Q: What does r²SCAN give for Mo3V (space group #225)?
A: The mean atomic volume is 15.0 Å³/atom.

Task: estimate the r²SCAN+rVV10 result for WO3 (tungsten(VI) oxide) (space group #197).
Answer: mean atomic volume 12.9 Å³/atom
As measured, WO3 (P21/c) has a volume of 13.24 Å³/atom (diffraction).

Task: estimate the r²SCAN result for NiPtSi (space group P-62m) (no spin).
Answer: mean atomic volume 13.1 Å³/atom

Q: What does PBEsol give for RaBa2Mn2O8 (space group R-3m)?
A: The mean atomic volume is 15.4 Å³/atom.

Task: estimate the r²SCAN+U result for Co2MnNi3O8 (space group #166).
Answer: mean atomic volume 10.0 Å³/atom

Task: estimate the r²SCAN result for Fe3RuSi4 (space group #229).
Answer: mean atomic volume 10.8 Å³/atom

Task: estimate the r²SCAN result for ThOs2B2 (space group Fddd).
Answer: mean atomic volume 15.2 Å³/atom

Q: What does r²SCAN give for InLi2Pd (space group #216)?
A: The mean atomic volume is 16.1 Å³/atom.

Q: What does r²SCAN give for InBr (space group P4mm)?
A: The mean atomic volume is 32.2 Å³/atom.
Measurements on InBr (Cmcm) find a volume of 32.67 Å³/atom (diffraction).

Task: estimate the r²SCAN+rVV10 result for IrO4V (space group #9).
Answer: mean atomic volume 10.3 Å³/atom

Q: What does r²SCAN+rVV10 give for F4O8Pb3Re2 (space group #5)?
A: The mean atomic volume is 16.0 Å³/atom.

Task: estimate the r²SCAN result for CoFeMn2 (space group #123).
Answer: mean atomic volume 12.5 Å³/atom

Task: estimate the r²SCAN result for O2RbSm (space group #166).
Answer: mean atomic volume 18.2 Å³/atom
In the lab, it shows a volume of 18.23 Å³/atom (diffraction).

Task: estimate the PBE result for F6LiMn2 (space group #15).
Answer: mean atomic volume 11.8 Å³/atom

Task: estimate the HSE06 result for Rb2LuYO4 (space group Pnnm).
Answer: mean atomic volume 16.7 Å³/atom

Q: What does PBE give for AsNaSr (space group #129)?
A: The mean atomic volume is 27.9 Å³/atom.
In experiments on AsNaSr (P-62m), the volume is 27.04 Å³/atom (diffraction).

Q: What does PBE give for Ag2NiO2 (space group C2/m)?
A: The mean atomic volume is 12.5 Å³/atom.
Experimentally, Ag2NiO2 (C2/m) has a volume of 11.82 Å³/atom (diffraction).

Q: What does r²SCAN give for AlFe8Ge3 (space group #25)?
A: The mean atomic volume is 12.6 Å³/atom.

Q: What does r²SCAN give for InMnY (space group #189)?
A: The mean atomic volume is 23.6 Å³/atom.

Q: What does r²SCAN+rVV10 give for OsSbTe (space group #14)?
A: The mean atomic volume is 22.2 Å³/atom.

Task: estimate the r²SCAN result for MnNaS2 (space group #122).
Answer: mean atomic volume 20.9 Å³/atom

Q: What does r²SCAN give for Cr2CuNaS4 (space group #46)?
A: The mean atomic volume is 16.9 Å³/atom.

Q: What does r²SCAN give for GeLiMn (space group #216)?
A: The mean atomic volume is 17.9 Å³/atom.

Task: estimate the r²SCAN result for F6HgW (space group #148).
Answer: mean atomic volume 20.4 Å³/atom